Computed values

Crystal  Space group  System  Method  Remark  Result  experiment
nickel aluminum germanide (NiAlGe)  No. 216  under 12 GPa pressure  PBEsol  -  volume 13 Å³ per atom  -
AsBa4BiHg2Sb2  No. 6  -  r²SCAN+rVV10+SOC  doubtful: the gap is so narrow that the bands may be crossed or inverted  theoretical band gap 0.0 eV  -
L10 PtV  -  +1.5% biaxial strain parallel to (100)  r2SCAN  -  lowest optical phonon at the zone centre (negative if imaginary) 156.7 cm⁻¹  -
NaLi2P  R3m  -  PBEsol  -  formation energy -0.5 eV per atom  -
intermetallic NbVAu2Al2  No. 12  -  r²SCAN+D3(BJ)-ATM  -  density of states within about 0.4 eV of the Fermi level 0.576 states/eV per atom; spin polarisation near the Fermi level 5.69 %; largest spin moment on one atom 2.249 μB; energy of mixing from NbAuAl and VAuAl in the P63/mmc structure -9.054 meV/atom  -
magnesium metasilicate post-perovskite  No. 63  uniaxially strained by +2% along [010]  WC  -  volume 8 Å³ per atom  unstrained MgSiO3 (Pbca): volume 10.39 Å³/atom (diffraction)
SnPt2S4Se2  P3m1  -1.5% uniaxial strain along [1-100]  MVS  -  theoretical smallest direct gap 1.379 eV  -
6H-SiC  P63mc  +2.4% biaxial strain in the (0001) plane  PET-OMat-S (machine-learned potential)  -  energy relative to the unstrained cell 20.28 meV/atom; mean in-plane stress, positive in tension 12.24 GPa  -
intermetallic Ag3AuIn8  No. 221  -  LDA  -  transverse speed of sound in a polycrystal 1.279 km/s; elastic Debye temperature 152.9 K  -
Cl6K2Si  No. 225  -  PBEsol  -  volume 25 Å³ per atom  -
intermetallic Ti3RePd2  No. 123  constrained to the Ti3ReNi2 lattice  HISS  -  density of states within about 0.2 eV of the Fermi level 0.620 states/eV per atom  -
Ca2MgN2  Cc  -  LDA  -  volume 16 Å³ per atom  -
CoAl2  Fm-3m  -  r²SCAN+rVV10  -  theoretical band gap 0.0 eV  -
CGeSi2  No. 156  +1.6% biaxial strain parallel to (0001)  PET-OMat-S (machine-learned potential)  -  volume 16 Å³ per atom  -
S2Se5TeTi4  No. 156  -  BEEF-vdW  -  theoretical band gap 0.0 eV  -
intermetallic Au5Ni  No. 123  -  LDA  -  theoretical band gap 0.0 eV  -
Rb2SbTe4Y  No. 10  -  r2SCAN  -  volume 38 Å³ per atom  -
zirconium tin platinum selenide (ZrSnPt3Se10)  No. 156  -  HSE06+D3(BJ)  -  theoretical band gap 0.0 eV  -
lithium thallium iodide (Li2TlI3)  No. 115  under 3 GPa pressure  LDA  -  volume 28 Å³ per atom  -
cesium lithium magnesium oxide (CsLiMgO2)  No. 12  -  optB86b-vdW  -  theoretical smallest direct gap 3.634 eV  -
intermetallic Ti2NiPd  No. 99  -  PET-OMat-S (machine-learned potential)  without LO-TO splitting  highest zone-center phonon frequency 252 cm⁻¹  -
intermetallic RuNiZnGa  No. 216  -  PET-OMat-S (machine-learned potential)  -  shear modulus (Hill average) 68.90 GPa; Young's modulus (Hill average) 182.6 GPa; elastic constant C11 231.9 GPa; elastic constant C12 144.9 GPa; elastic constant C44 93.80 GPa; Poisson's ratio (Hill average) 0.325  -
K2Na2SeTe  P4mm  -  PBEsol  doubtful  hole mass (harmonic mean over directions) 0.721 m_e  -
cesium scandium telluride (CsScTe2)  No. 15  -  r2SCAN  -  volume 46 Å³ per atom  -